Simulation summary

HfO2 in Pca21, polar orthorhombic structure, axes b < c < a by RPBE => lattice constant a 5.339 Å, lattice constant b 5.099 Å, lattice constant c 5.135 Å
Zr-doped layered hexagonal ZnO with charge-compensating cation vacancies (Zr on 4.17%, vacancies on 4.17% of cation sites), layers held flat, relaxed lattice parameters and positions (zero stress), one Zn44Zr2O48 SQS, no configurational averaging by LDA (remark: not checked against measurements) => lattice constant a 3.383 Å, lattice constant c 4.429 Å
zb-AlN with 8.33% As on the anion sublattice, Al48N44As4 cell at its equilibrium lattice parameters by r2SCAN (remark: not checked against measurements) => lattice constant a 4.469 Å
zirconium disilicide in No. 63, C49 (axis setting c < a < b) by r2SCAN => lattice constant a 3.686 Å, lattice constant b 14.869 Å, lattice constant c 3.666 Å [experimental value: a = 3.698, b = 14.761, c = 3.665 Å (X-ray powder diffraction, on the paper's own axes)]
layered hexagonal ZnS doped with 8.33 cat% Ca, held flat, relaxed lattice parameters and positions (zero stress), one Zn44Ca4S48 SQS, no configurational averaging by r2SCAN+rVV10 (remark: not checked against measurements) => lattice constant a 3.998 Å, lattice constant c 5.808 Å
layered hexagonal (held flat) Al0.75Sc0.25N with P on 2.08% of the anion sites, stress-free, one quasi-random Al36Sc12PN47 cell by PBEsol (remark: not checked against measurements) => lattice constant a 3.410 Å, lattice constant c 4.292 Å
Ni3Sn4 in C2/m by RPBE => lattice constant a 12.4188 Å, lattice constant b 4.139 Å, lattice constant c 5.3207 Å [experimental value: a = 12.214, b = 4.06, c = 5.219 Å (diffraction, on the paper's own axes)]
layered hexagonal (held flat) AlN with Li on 8.33% of the cation sites and P on 8.33% of the cation sites, stress-free, one quasi-random Al40Li4P4N48 cell by r2SCAN+rVV10 (remark: not checked against measurements) => lattice constant a 3.285 Å, lattice constant c 4.110 Å
rutile TiO2 with 1 Mg for Ti and 1 O vacancy in 8 formula units, lowest arrangement found, (110) film clamped to the lattice of RuO2, space group P1, the ideal rutile cell's axes a ≤ b by LDA (remark: not checked against measurements; for one orientation of the dopants; the film keeps a shear from its dopants' order) => lattice constant a 4.469 Å, lattice constant b 4.473 Å, lattice constant c 3.078 Å
hexagonal AlN (layered, basal planes fixed flat) with 12.5% Mg cation-site occupancy and a compensating N-site vacancy fraction of 4.17%, relaxed lattice parameters and positions (zero stress), one Al42Mg6N46 SQS, no configurational averaging by PBEsol (remark: not checked against measurements) => lattice constant a 3.343 Å, lattice constant c 4.162 Å
polar orthorhombic (Pca21) Hf0.75Zr0.25O2 with Ti on 3.12% of the cation sites, relaxed lattice parameters and positions (zero stress), one Hf23Zr8TiO64 SQS, no configurational averaging by PBEsol (remark: not checked against measurements) => lattice constant a 5.231 Å, lattice constant b 5.016 Å, lattice constant c 5.042 Å
rock salt GaN with Zn on 16.7% of the cation sites and Ge on 16.7% of the cation sites, stress-free, one quasi-random Ga32Zn8Ge8N48 cell by LDA (remark: not checked against measurements) => lattice constant a 4.192 Å
gallium and lanthanum co-doped zinc blende AlN, 12.5 at.% Ga and 12.5 at.% La on the cation sublattice, relaxed lattice parameters and positions (zero stress), one Al36Ga6La6N48 SQS, no configurational averaging by PBEsol (remark: not checked against measurements) => lattice constant a 4.530 Å
layered hexagonal (held flat) AlN with In on 4.17% of the cation sites and La on 4.17% of the cation sites, stress-free, one quasi-random Al44In2La2N48 cell by PBEsol (remark: not checked against measurements) => lattice constant a 3.358 Å, lattice constant c 4.280 Å
anatase TiO2 with 2 Mg for Ti and 4 Sb for Ti in 12 formula units, lowest arrangement found, stress-free, space group P-1, the ideal anatase cell's axes a ≤ b by PBEsol (remark: not checked against measurements) => lattice constant a 3.851 Å, lattice constant b 3.862 Å, lattice constant c 9.768 Å, volume per formula unit 36.32 Å³, largest deviation of a cell angle from 90° 0.2 degrees
elemental ruthenium in No. 225, held under 2 GPa of isotropic tension by r2SCAN => lattice constant a 3.793 Å